Computed values

Crystal & Space group & Case & Functional & Remark & ω$_{max}$(Γ) [cm-1] & experiment \\
\hline
B20 CoSi & P213 & +3% shear strain between [001] and [110] & PBE & without LO-TO splitting & 432 & unstrained CoSi (P213): highest zone-centre phonon 420 cm⁻¹ (single crystal, infrared reflectivity) \\
MnMoGe$_{2}$ & P2$_{1}$ & - & MACE-MPA-0 (machine-learned potential) & without LO-TO splitting & 241 & - \\
ordered K$_{0.5}$Li$_{0.5}$TaO$_{3}$ & Amm2 & - & SevenNet-0 (machine-learned potential) & without LO-TO splitting & 841 & - \\
ordered Sn$_{0.25}$Ge$_{0.25}$Si$_{0.5}$O$_{2}$ & P3m1 & - & MACE-MPA-0+D3(BJ) (machine-learned potential) & without LO-TO splitting & 1134 & - \\
Bi3AlO6 & Imm2 & - & SevenNet-0 (machine-learned potential) & without LO-TO splitting & 621 & - \\
ordered Mg$_{0.5}$Cd$_{0.25}$Zn$_{0.25}$O & P3m1 & pressurized to 6 GPa & PBE+U & without LO-TO splitting & 640 & - \\
ordered CdS$_{0.25}$Se$_{0.75}$ & P3m1 & - & PBEsol & without LO-TO splitting & 272 & - \\
Hg$_{3}$Zn$_{3}$S$_{5}$Se & P3m1 & - & MACE-MPA-0+D3(BJ) (machine-learned potential) & without LO-TO splitting & 322 & - \\
AgInSn$_{2}$ & C2/m & - & PET-OMAD-S (machine-learned potential) & doubtful; without LO-TO splitting & 132 & - \\
zinc blende gallium arsenide & - & +2% isotropic strain within the (110) plane & GFN1-xTB (tight binding) & without LO-TO splitting & 209 & unstrained GaAs (F-43m): highest zone-centre phonon 269.1 cm⁻¹ (polycrystal, 295 K, micro-Raman) \\
rutile TiO2 & P42/mnm & - & MACE-MPA-0 (machine-learned potential) & without LO-TO splitting & 761 & highest zone-centre phonon 826 cm⁻¹ (rutile, Raman) \\
SrHgBr$_{3}$ & R3c & - & PET-MAD-S 1.6 (machine-learned potential) & without LO-TO splitting & 140 & - \\
TiC (titanium carbide) & Fm$\bar{3}$m & constrained to the VC lattice & revPBE & without LO-TO splitting & 627 & - \\
CaZn$_{5}$O$_{6}$ & P3m1 & - & PBEsol & without LO-TO splitting & 602 & - \\
SbPbPO$_{6}$ & P312 & - & MACE-MPA-0 (machine-learned potential) & without LO-TO splitting & 707 & - \\
ordered In$_{0.5}$Ga$_{0.5}$S$_{0.5}$Se$_{0.5}$ & P$\bar{6}$m2 & -3% axial strain along [0001] at fixed cross-section & SevenNet-0+D3(BJ) (machine-learned potential) & without LO-TO splitting & 281 & - \\
ordered In$_{0.5}$Ga$_{0.5}$P$_{0.5}$As$_{0.5}$ & R3m & +1.2% isotropic strain within the (0001) plane & GFN1-xTB (tight binding) & without LO-TO splitting & 316 & - \\
CdHgZnTe$_{3}$ & P3m1 & -3.6% isotropic strain within the (0001) plane & PET-MAD-S 1.6 (machine-learned potential) & without LO-TO splitting & 186 & - \\
InGa5As6 & P3m1 & -3% uniaxial strain along [0001] & PBEsol & without LO-TO splitting & 276 & - \\
Al$_{2}$O$_{3}$ (alumina) & C2/m & constrained to the Ga$_{2}$O$_{3}$ lattice & PBE & without LO-TO splitting & 697 & unstrained Al2O3 (corundum, R-3c): highest zone-centre phonon 751 cm⁻¹ (ceramic, Raman backscattering) \\
rhombohedral graphite (carbon) & R$\bar{3}$m & +2% isotropic strain within the (0001) plane & rev-vdW-DF2 & without LO-TO splitting & 1440 & unstrained C (diamond, Fd-3m): highest zone-centre phonon 1332 cm⁻¹ (single crystal, Raman) \\
NbWCN & Pmm2 & -1.5% isotropic strain within the (010) plane & r²SCAN & without LO-TO splitting & 685 & - \\
PbGeSSe & R3m & constrained to the PbSnSSe lattice & PET-OMAD-S (machine-learned potential) & without LO-TO splitting & 200 & - \\
Al3P2As & Imm2 & - & GFN1-xTB (tight binding) & without LO-TO splitting & 402 & - \\